Simulation summary

Calculations on LuInV2O8 (lutetium indium vanadium oxide) [I-4] with HSE06 yield a cell volume per atom of 11 Å^3/atom. Calculations on HfO2 (hafnium dioxide) [P42/nmc] (pressurized to 2.5 GPa) with PET-OMAD-S (machine-learned potential) yield a cell volume per atom of 11 Å^3/atom. Measurements on HfO2 (P21/c) at ambient pressure find a volume of 11.53 Å³/atom (diffraction). With HSE06, we obtain for RaCaSe2 (radium calcium selenide) [R-3m] a cell volume per atom of 33 Å^3/atom. With PET-OMat-S (machine-learned potential), we obtain for Ni2Ge (dinickel germanide) [P63/mmc] (+0.5% (11-20) biaxial strain) a cell volume per atom of 12 Å^3/atom. Calculations on intermetallic VCrNi8 [P4/m] (+1.2% (001) biaxial strain) with PBEsol yield a cell volume per atom of 11 Å^3/atom. Calculations on ordered Rb0.5K0.5BiF4 [C2/m] with BEEF-vdW yield a cell volume per atom of 19 Å^3/atom. With SevenNet-l3i5 (machine-learned potential), we obtain for PbTe (lead(II) telluride) [P63/mmc] (uniaxial strain ε = -1.6% along [11-20]) a cell volume per atom of 35 Å^3/atom. Measurements on unstrained PbTe (Fm-3m) find a volume of 29.18 Å³/atom (diffraction). With HSE06, we obtain for TaSi5Mo2Ru4 [I4/mmm] a cell volume per atom of 13 Å^3/atom. Calculations on Li3NbO4 (lithium orthoniobate) [I4/mmm] (-0.75% (110) biaxial strain) with TM yield a cell volume per atom of 9 Å^3/atom. Measurements on unstrained Li3NbO4 (C2/m) find a volume of 9.48 Å³/atom (300 K, diffraction). With optB88-vdW, we obtain for Li2HfCl6 (lithium hafnium chloride) [R-3] (uniaxial strain ε = -3% along [11-20]) a cell volume per atom of 22 Å^3/atom. With optB86b-vdW, we obtain for CaHfO3 (calcium hafnate) [R-3] a cell volume per atom of 13 Å^3/atom. Calculations on HgTe (mercuric telluride) [P3221] with r2SCAN yield a cell volume per atom of 33 Å^3/atom. Experimentally, HgTe (F-43m) has a volume of 34.01 Å³/atom (diffraction). With PET-OMAD-S (machine-learned potential), we obtain for TaTiMoP3 [R3] a cell volume per atom of 15 Å^3/atom. With Hartree-Fock+SOC, we obtain for PbHgSTe [Pmm2] a cell volume per atom of 38 Å^3/atom. Calculations on BaSnF6 [R-3m] (+2% uniaxial strain along [11-20]) with r2SCAN yield a cell volume per atom of 15 Å^3/atom. With r2SCAN, we obtain for Zr3C (zirconium carbide) [R-3c] a cell volume per atom of 19 Å^3/atom.